| Compound | Symmetry | System | Functional | Remark | Result | experiment |
|---|---|---|---|---|---|---|
| CaZn3Te4 | Pm | - | PBEsol | - | energy of formation -0.57 eV per atom | - |
| MoFe3Si2 | P4/mmm | - | PET-OMat-S (machine-learned potential) | - | volume 11.3 Å³ per atom | - |
| SrNiSn2Ge | I4mm | - | WC | - | energy of formation -0.51 eV per atom | - |
| Hf4C2SiSn | P-6m2 | - | PET-OMAD-S (machine-learned potential) | without LO-TO splitting | top optical phonon 589 cm⁻¹ | - |
| Y3BiO7 | Cmcm | - | SevenNet-0 (machine-learned potential) | - | energy of formation -2.74 eV per atom | - |
| La2Pd2O3N | Fmmm | on the lattice of La2Ni2O3N | r2SCAN | - | mean distance to the nearest neighbour 2.108 Å; mean distance from the Pd site to its 4 nearest neighbours 1.955 Å | - |
| ordered Cd0.5Mg0.5S0.25Se0.75 | P3m1 | - | TASK | - | mean electron mass 0.25 electron masses | - |
| Ta4NbW | Amm2 | - | PBEsol | - | density of states within about 0.4 eV of the Fermi level 1.132 states/eV per atom; shear modulus (Hill average) 66.37 GPa; Young's modulus (Hill average) 180.8 GPa; highest zone-centre vibration of the computed cell 205.7 cm⁻¹; energy of mixing from Nb5W and Ta5W in the Cmmm structure -3.968 meV/atom; Poisson's ratio (Hill average) 0.362 | - |
| ferroelectric lithium metatantalate | - | +1.6% isotropic strain within the (10-10) plane | PBEsol | - | volume 10.7 Å³ per atom | unstrained LiTaO3 (R3c): volume = 10.56 Å³/atom (diffraction) |
| Pd4SnBi | F-43m | - | HSE06 | without LO-TO splitting | top optical phonon 277 cm⁻¹ | - |
| ordered Mg0.2Zn0.2Cd0.6Te | P1 | - | r2SCAN | - | energy of formation -0.66 eV per atom | - |
| CsY2TlSe4 | P-6m2 | - | rVV10+SOC | - | volume 31.0 Å³ per atom | - |